Calculated properties

## AlHf2Si2 (space group Immm, No. 71), +1.6% biaxial strain in the (010) plane
r²SCAN+SOC results
atomic volume: 16.8 A^3/atom

## Mn2PtGe (space group P4/mmm)
r²SCAN+rVV10 results
atomic volume: 14.7 A^3/atom

## K2TiTaO6 (space group Fm-3m)
HSE06 results
atomic volume: 12.3 A^3/atom

## NbV5N3 (space group Cm)
PET-OMat-S (machine-learned potential) results
atomic volume: 11.1 A^3/atom

## Sb2ScAlO6 (space group R3m, No. 160)
MACE-MPA-0 (machine-learned potential) results
atomic volume: 13.6 A^3/atom

## CuZnSr2O4 (space group Amm2, No. 38)
HSE06 results
atomic volume: 13.7 A^3/atom

## Ga2MnV (space group F-43m, No. 216)
MACE-MPA-0 (machine-learned potential) results
atomic volume: 13.6 A^3/atom

## CuCd2BaO4 (space group Amm2, No. 38)
MACE-MPA-0 (machine-learned potential) results
atomic volume: 18.3 A^3/atom

## AuPtMo2 (space group Cmmm, No. 65)
MACE-MPA-0 (machine-learned potential) results
atomic volume: 16.0 A^3/atom

## cubic calcium metagermanate perovskite (space group Pm-3m, No. 221)
AFQMC results
atomic volume: 10.4 A^3/atom
lab value: CaGeO3 (Pnma): volume 10.32 Å³/atom (diffraction)

## B1 barium telluride
LDA results
atomic volume: 40.6 A^3/atom
lab value: volume 42.62 Å³/atom (diffraction)

## Cd2Mg2CsAs3 (space group Pmmm, No. 47)
GGA-PBEsol results
atomic volume: 26.6 A^3/atom